Calculated properties

Formula; Space group; System; Functional; V/N [Å3/atom]; experiment
N-niobium(V) oxide; -; (001) in-plane biaxial strain of -3.6%; r²SCAN+rVV10; 13.2; unstrained Nb2O5 (C2/c): volume = 11.91 Å³/atom (diffraction)
SrKAs; P4/nmm, tetragonal; -; DFT (LDA); 35.3; -